| Crystal | Space group | Case | Theory | Result | experimental value |
|---|---|---|---|---|---|
| Mg2Sn5S5Se2 | No. 160 | -2.4% (10-10) biaxial strain | LDA | density of states within about 0.4 eV of the Fermi level 0.068 states/eV per atom | - |
| MgV2O4 | Cmcm | spins ferromagnetic | r2SCAN | density of states within about 0.4 eV of the Fermi level 0.552 states/eV per atom; spin polarisation near the Fermi level 94.98 %; largest spin moment on one atom 1.614 μB | MgV2O4 (tetragonally distorted spinel, I-4m2): ordered moment 0.47 μB (for V, neutron diffraction) |
| PtTiNb2S8 (platinum titanium niobium sulfide) | No. 156 | external pressure of 1.5 GPa | HSE06+D3(BJ) | density of states within about 0.4 eV of the Fermi level 0.281 states/eV per atom | - |
| Zn2SbTi3O8 | R-3m | on the lattice of Zn2SbNi3O8 | HSE06 | density of states within about 0.4 eV of the Fermi level 0.286 states/eV per atom | - |
| TiCr2AlC2 (chromium titanium aluminium carbide) | No. 194 | - | rVV10 | density of states within about 0.4 eV of the Fermi level 0.677 states/eV per atom; spin polarisation near the Fermi level 16.60 %; largest spin moment on one atom 0.751 μB | - |
| UFeGa5 intermetallic | No. 123 | - | r2SCAN | density of states within about 0.4 eV of the Fermi level 0.565 states/eV per atom; spin polarisation near the Fermi level -26.56 %; largest spin moment on one atom 2.300 μB | - |
| MnPt3Ni12 intermetallic | No. 123 | - | optB88-vdW | density of states within about 0.4 eV of the Fermi level 1.457 states/eV per atom; spin polarisation near the Fermi level -36.29 %; largest spin moment on one atom 3.271 μB | - |
| CrAg5 | Cmmm | spins parallel | PBEsol | density of states within about 0.4 eV of the Fermi level 0.384 states/eV per atom; spin polarisation near the Fermi level 2.71 %; largest spin moment on one atom 3.709 μB | - |
| Mn3GeSn2 | No. 191 | ferromagnetic | PBEsol | density of states within about 0.4 eV of the Fermi level 0.745 states/eV per atom; spin polarisation near the Fermi level 3.97 %; largest spin moment on one atom 2.187 μB | - |
| CaMgW4O10 (calcium magnesium tungsten oxide) | No. 38 | - | r2SCAN | density of states within about 0.4 eV of the Fermi level 0.439 states/eV per atom | - |
| IrAl2BiO8 (iridium aluminum bismuth oxide) | No. 65 | lattice parameters set to IrIn2BiO8 values | PBEsol | density of states within about 0.4 eV of the Fermi level 0.344 states/eV per atom; spin polarisation near the Fermi level -4.75 %; largest spin moment on one atom 0.770 μB | - |
| Fe5Ni4Si3 (iron nickel silicide) | No. 44 | Imm2-ordered, unlike-pair fraction 67% | PBEsol | density of states within about 0.4 eV of the Fermi level 0.872 states/eV per atom; spin polarisation near the Fermi level -44.98 %; largest spin moment on one atom 2.580 μB | - |